First-principles data

Q: What does r2SCAN+rVV10 give for Ga replacing Si (next to 3 Cr, 5 Ge and 2 W) in WCrGe2Si2 (Amm2) (substitution level 1/12)?
A: The electronic DOS in a window of about ±0.4 eV centered on the Fermi energy is 0.211 states/eV per atom.

Task: estimate the revTPSS result for the (11-20) surface of PbSnSTe (R3m) (8.8 Å film).
Answer: EA 3.57 eV

Q: What does PBEsol give for Ru2PtNi (Cm)?
A: The volume is 13.1 Å³ per atom.

Q: What does GLLB-SC give for an atomically thin sheet of ZrPt3SeS7?
A: The calculated E_gap is 1.75 eV.

Q: What does PBE give for a neutral Te-on-S antisite in SnPb3SSe2Te (Pmmm) (32-atom cell, from the pure elements)?
A: The E_form is 0.58 eV.

Task: estimate the PET-MAD-S 1.6+D3(BJ) (machine-learned potential) result for a neutral native Te interstitial in GaTeCl (Pnnm) (24 atoms per supercell, pure elements as reference).
Answer: E_form 1.71 eV

Q: What does PBEsol give for a neutral O interstitial in ZnGeN2 (R3m) (under -0.8% of biaxial strain in the (0001) plane (on the ordered crystal's own axes), 28-atom cell, from the pure elements)?
A: The E_form is 1.08 eV.

Q: What does PBE0@PBE give for a (100) slab of Cd4HgTe5 (I-4) (t_film = 15.4 Å)?
A: The calculated E_gap is 2.10 eV.
When bulk Cd4HgTe5 (alloy, F-43m) is measured, the band gap is 1.05 eV (300 K, optical transmission).

Task: estimate the PET-MAD-S 1.6 (machine-learned potential) result for Zn at a substitutional site in titanium (Fm-3m) (substitution level 1/27).
Answer: energy of substitution -0.70 eV

Q: What does PBEsol give for the (11-20) surface of CSi3 (R3m) (10.0 Å film)?
A: The electronic DOS in a window of about ±0.2 eV centered on the Fermi energy is 0.311 states/eV per atom.

Q: What does LDA give for a (010) slab of CoNiGe2 (Pmc21) (t_film = 5.9 Å)?
A: The E_vac − EF is 4.40 eV.

Task: estimate the PBEsol result for neutral Ge on the Ti site in Ti2SiGe (P2/m) (biaxial ε∥ = +1.5%, (001) plane in the ordered lattice's basis, cell size 24 atoms).
Answer: mean outward relaxation of the nearest neighbours around the defect 0.032 Å and maximum host-atom displacement Δr_max 0.258 Å

Task: estimate the r2SCAN+rVV10 result for Cl replacing S in Nb2CS2 (R-3m) (substitution level 1/14).
Answer: electronic DOS in a window of about ±0.4 eV centered on the Fermi energy 0.285 states/eV per atom

Q: What does r2SCAN give for Ga2ScInO6 (P1)?
A: The hole eff. mass (directional harmonic avg.) is 4.053 m_e.

Q: What does PBE give for Hg replacing In in InAlBAs3 (P3m1) (substitution level 1/4)?
A: The electronic DOS in a window of about ±0.4 eV centered on the Fermi energy is 0.109 states/eV per atom.

Task: estimate the r2SCAN result for hafnium trisulfide (P21/m).
Answer: calculated E_gap 1.40 eV
Measurements on it find an optical gap of 2.8 eV (ZrSe3 type, optical absorption).

Task: estimate the rigid-ion Morse (force field) result for Ba2SiGeO6 (P21).
Answer: speed of sound (shear waves, polycrystal) 2.024 km/s and θD from elastic constants 260.8 K

Q: What does PBEsol give for the (10-11) surface of TiO2 (P6222) (3.9 Å film)?
A: The EA is 4.80 eV.
When TiO2 (phase not stated) is measured, the electron affinity is 4.1 eV (from conduction band minimum versus vacuum).

Task: estimate the r2SCAN result for a (11-20) slab of Ge3Si (R3m) (d_slab = 7.9 Å, hydrogen termination).
Answer: nucleus-to-nucleus film thickness excluding hydrogen atoms 5.952 Å and d_min (non-H atoms only) 2.384 Å

Q: What does PBE give for a (11-20) slab of AgAl (R-3m) (t_film = 7.4 Å)?
A: The surface energy γ is 0.80 J/m2.

Task: estimate the PBEsol result for Sc (Fm-3m).
Answer: volume 23.5 Å³ per atom
As measured, it has a volume of 23.41 Å³/atom (diffraction).

Q: What does LDA give for a (001) slab of moganite (silica) (C2/c) (t_film = 13.7 Å)?
A: The EA is 4.79 eV.
In experiments on SiO2 (amorphous), the electron affinity is 0.9 eV (298 K).

Task: estimate the PBE+D4 result for a (100) slab of strontium monosilicide (Cmcm) (t_film = 7.1 Å).
Answer: calculated E_gap 0.00 eV

Q: What does PBE give for the (100) surface of ZrO2 (P42/nmc) (10.9 Å film) (remark: doubtful: the cells may differ in a second way, such as a distortion that only some of them made, so their differences needn't come from the stated change)?
A: The average nearest-neighbour interatomic distance is 2.033 Å, the distance between the top and bottom atomic planes of the slab is 9.441 Å and the shortest nearest-neighbor distance is 2.004 Å.

Q: What does SevenNet-l3i5 (machine-learned potential) give for a (11-20) slab of Mg3O2Se (P-3m1) (t_film = 9.9 Å)?
A: The surface energy γ is 0.19 J/m2.

Task: estimate the HSE06@PBE result for a neutral Se vacancy defect (site 2 of 3) in a sheet of Mo3SSe3Te2 (27 atoms per supercell) (remark: doubtful).
Answer: EA 3.80 eV

Task: estimate the PBE result for a neutral C vacancy defect in calcite-type manganese carbonate (40 atoms per supercell).
Answer: cell spin magnetic moment 2 Bohr magnetons and largest single-site spin moment (m_max) 4.394 Bohr magnetons

Q: What does r2SCAN give for the (010) surface of HfWO4 (Cmmm) (6.9 Å film)?
A: The E_vac − EF is 3.22 eV.

Task: estimate the mBJ result for a neutral Ge vacancy defect in SnGeO4 (Pmn21) (24 atoms per supercell).
Answer: cell spin magnetic moment 4 Bohr magnetons and largest single-site spin moment (m_max) 0.763 Bohr magnetons

Task: estimate the PBE result for FeCo2Pt3 (C2/m).
Answer: formation energy -0.14 eV atom⁻¹

Task: estimate the PBE+D3(BJ) result for an atomically thin sheet of AgCuI2 (P21/m) (1-layer).
Answer: average nearest-neighbour interatomic distance 2.718 Å and unit-cell parameter b 8.514 Å

Task: estimate the r2SCAN result for a neutral Si vacancy defect in Th2SiGeO8 (I-4m2) (48 atoms per supercell).
Answer: cell spin magnetic moment 4 Bohr magnetons and largest single-site spin moment (m_max) 0.889 Bohr magnetons